HSEsol run on K3SbS4 [Cmc21] finished: volume per atom = 28.6 Å^3/atom [measured: volume 29.12 Å³/atom (diffraction)]
PBE run on tetragonal PbLi2GeS4 [No. 121] finished: volume per atom = 21.4 Å^3/atom
LDA run on trirutile zinc antimonate finished: volume per atom = 11.1 Å^3/atom [measured: volume 11.19 Å³/atom (diffraction)]
r2SCAN run on wulfenite (lead molybdate) [No. 88] finished: volume per atom = 15.0 Å^3/atom [measured: volume 14.88 Å³/atom (diffraction)]
vdW-DF-cx run on monoclinic CuBa2TeO6 [No. 12] finished: volume per atom = 14.1 Å^3/atom [measured: CuBa2TeO6 (I4/m): volume 13.50 Å³/atom (diffraction)]
r²SCAN+D4 run on KEuGeS4 [P21] finished: cell parameter a = 6.635 Å, unit cell dimension b = 6.699 Å, c-axis length = 8.552 Å, interaxial angle β = 107.54 °
rev-vdW-DF2 run on cubic GaMnFe2 [No. 225] finished: volume per atom = 11.3 Å^3/atom
r2SCAN run on tetragonal Fe2B [I4/mcm] finished: net magnetic moment μ = 1.55 μB per atom [measured: saturation moment per atom 1.27 μB (extrapolated to 0 K)]